DFT results

Task: estimate the PBE result for a neutral vacancy on the Al sublattice (next to 2 As and 2 P) in InAl₂PAs₂ (Imm2, no. 44) (30-atom cell, chemical potentials of the pure elements).
Answer: defect formation energy 4.35 eV

Task: estimate the B3LYP result for C on the N site (site 2 of 4) in α-trisilicon tetranitride (P31c, no. 159) (substitution level 1/16).
Answer: computed widest gap near the Fermi level 3.889 eV and computed gap between filled and empty levels 0.000 eV
Experiment gives undoped Si3N4 (P31c) an optical gap of 5.6 eV (powder, diffuse reflectance edge).

Q: What does optB88-vdW give for a sheet of W₂S₃Te (Pmn2₁, no. 31) (layer count 3) (remark: doubtful)?
A: The electron affinity is 5.94 eV.

Task: estimate the HSEsol result for a (11-20) slab of indium mononitride (film thickness 7.1 Å).
Answer: electron affinity 4.82 eV
Experiment gives InN (P63mc) an electron affinity of 5.8 eV (approximate).

Q: What does PBEsol give for Pd on the Ir site in A15 Ti₃Ir (substitution level 1/8) (remark: doubtful: it includes the strain energy of another functional's geometry)?
A: The substitution energy is 0.86 eV.

Task: estimate the r2SCAN result for a neutral Ru vacancy in RuNiSi2 (P21) (32-atom cell).
Answer: computed gap between filled and empty levels 0.000 eV

Task: estimate the HSE06@PBE result for a sheet of rhombohedral Bi2Se3 (R-3m) (2 layers).
Answer: computed band gap 1.00 eV
When Bi2Se3 (tetradymite-type layered, R-3m) is measured, the optical gap is 0.63 eV (few layers, film, 3 layers, optical absorption).

Q: What does PBEsol give for SrPbF4 (R-3m)?
A: The elastic Debye temperature is 281.7 K.